Calculations on a neutral C vacancy (site 3 of 3) in TiTa3Nb2C3 in P3m1 (36-atom cell, from the pure elements) with DFT-HSE06 (remark: doubtful: it includes the strain energy of another functional's geometry) yield an energy of formation of 2.99 eV.

With EAM (force field), we obtain for Co2Pd3Ni4 in C2/m a G_H of 51.04 GPa, a modulus of elasticity (Hill average) of 138.2 GPa, a Poisson's ratio from the Hill-averaged bulk and shear moduli of 0.354, an aggregate compressional wave velocity V_P of 4.770 km/s, a v_t (polycrystal) of 2.267 km/s and an elastic-constant Debye temperature T_D of 327.3 K.

Calculations on WMo2S6 in Cm with HSE06+D3(BJ) yield a calculated maximum gap around the Fermi energy of 1.361 eV and a calculated E_LUMO − E_HOMO of 1.361 eV.

With r²SCAN+D4, we obtain for S(F) (3-fold site) in KCd2F5 in Immm (1/20 substitution) a total magnetization of the cell of 1 μB and a largest local spin magnetic moment μ_spin of 0.606 μB.

With LAK, we obtain for neutral Vac(Mg) (next to 9 Mg and 3 Y) in Mg5Y in R32 (24 atoms per supercell) an electronic density of states near the Fermi level (within about 0.4 eV) of 0.624 states/eV per atom.

Calculations on In2GaAlSe6(001) surface in C2/c (film 10.5 angstroms in thickness) with TASK yield a calculated electronic band gap of 2.45 eV.

With optB88-vdW, we obtain for Li substituting for Bi (site 2 of 2) in GeBi4Te7 in P-3m1 (25% Li) a calculated E_LUMO − E_HOMO of 0.000 eV.

Calculations on TaNbW4Mo10 in P4/mmm with DFT-r2SCAN yield an E_f of -0.07 eV/atom.

Calculations on TaRhCoZn in I-4m2 with DFT-r2SCAN yield an electronic density of states near the Fermi level (within about 0.2 eV) of 0.337 states/eV per atom and an average v_F of 5.562 10⁵ m/s.

With DFT-HSE06, we obtain for neutral Se(i) in Hf2Se3 in P2_1/m (30 atoms per supercell) a calculated E_LUMO − E_HOMO of 0.000 eV.

With DFT-PBEsol, we obtain for Mn substituting for Hf in Hf3Pd4 in R-3 (1 in 12) a spin polarisation of the electronic states near the Fermi level of -1.55 %.

With DFT (LDA), we obtain for FeNi2 in P-62m a net spin moment of 1.32 Bohr magnetons per atom. As measured, FeNi2 (alloy, Fm-3m) has a saturation moment per atom of 1.444 μB (2 K, SQUID).

Calculations on La(Zr) (site 1 of 3) in HfZr3S7Se in P3m1 (1/9 substitution) with HSE06+D3(BJ) (remark: doubtful) yield a calculated maximum gap around the Fermi energy of 0.812 eV and a total magnetization of the cell of 1 μB.

With DFT-HSE06, we obtain for a neutral Mg interstitial in Mg3Cd3S4Te2 in Cm (36-atom cell) (remark: doubtful) a total magnetization of the cell of 0.224 μB and a largest local spin magnetic moment μ_spin of 0.034 μB.

Calculations on Ta3VS10 in Pm with r²SCAN+D3(BJ) yield an electron band mass of 1.48 m_0.

Calculations on Ti6InBi in Amm2 with DFT-HSE06 yield an electronic density of states near the Fermi level (within about 0.4 eV) of 0.854 states/eV per atom.

Calculations on the (001) surface of HfPo in Fm-3m (8.9 Å film) with DFT-PBEsol yield a workfunction of 3.55 eV.

Calculations on SnGeO4(001) surface in Pmmm (film 9.8 angstroms in thickness) with DFT-HSE06 yield a calculated electronic band gap of 2.61 eV.

Calculations on neutral Sn(i) in Au3In4Sn2 in P-3m1 (36 atoms per supercell) with SOGGA yield an electronic density of states near the Fermi level (within about 0.4 eV) of 0.360 states/eV per atom.

Calculations on Sc4P3S in Cmmm with LAK (remark: doubtful: it includes the strain energy of another functional's geometry) yield an E_f of -1.77 eV/atom.

With DFT-PBEsol, we obtain for neutral Va(Nb) in NbV2 in Fd-3m (Nb-rich limit, 24-atom supercell) an energy of formation of 5.48 eV.

Calculations on B substituting for Be in BeHgS2 in P-4m2 (1 in 8) with vdW-DF3-opt2 (remark: doubtful: it includes the strain energy of another functional's geometry) yield a ΔE_sub of 2.96 eV.

Calculations on Rh in Fm-3m with DFT-PBEsol yield an electronic density of states near the Fermi level (within about 0.4 eV) of 1.370 states/eV per atom.

Calculations on neutral S(Pd) in UPd2S4 in C2/c (28 atoms per supercell) with TPSSh yield a calculated maximum gap around the Fermi energy of 0.657 eV, a calculated E_LUMO − E_HOMO of 0.657 eV, a total magnetization of the cell of 8 μB and a largest local spin magnetic moment μ_spin of 2.004 μB.

With DFT-HSE06, we obtain for a neutral Br vacancy in BaO6Br2 in C2/c (36-atom cell) a mean outward displacement of first-shell atoms from the defect site of -0.570 Å and a largest host-atom relaxation distance of 1.600 Å.

Calculations on a neutral P-on-Al antisite (site 1 of 4) in In2Al4PSb5 in P1 (24-atom cell, from the pure elements) with DFT-PBEsol yield an energy of formation of 1.61 eV.

Calculations on the (110) surface of Ir2Co3 in I4/mmm (7.5 Å film) with DFT-HSE06 yield an electronic density of states near the Fermi level (within about 0.2 eV) of 0.429 states/eV per atom, a spin polarisation of the electronic states near the Fermi level of -32.41 % and a largest local spin magnetic moment μ_spin of 2.202 μB.

With optB88-vdW, we obtain for Hf4SnS10 in C2/m a calculated minimum direct band gap of 1.238 eV.

With DFT-PBEsol, we obtain for Co(Ru) (next to 8 Al, 2 Ni and 4 Ru) in Ru5Ni2Al7 in P4/mmm (dopant: Co, 20%) an a of 2.953 Å, a c-axis length of 20.15 Å, a ⟨d⟩ from the doped site to its 14 NNs of 2.651 Å and a volumetric strain based on volume per atom of -2.054 %.

With SevenNet-0+D3(BJ) (machine-learned potential), we obtain for Ta(Ag) (5-fold site) in Ag6SiSO8 in I4_1/amd (1/12 substitution) a ΔE_sub of -2.41 eV.

With r²SCAN+SOC, we obtain for the (010) surface of PtSi2 in Pnnm (12.0 Å film) an electronic density of states near the Fermi level (within about 0.2 eV) of 0.403 states/eV per atom.

With AM05, we obtain for WRhPt3Ni(110) surface in Cmcm (film 8.1 angstroms in thickness) a workfunction of 4.86 eV.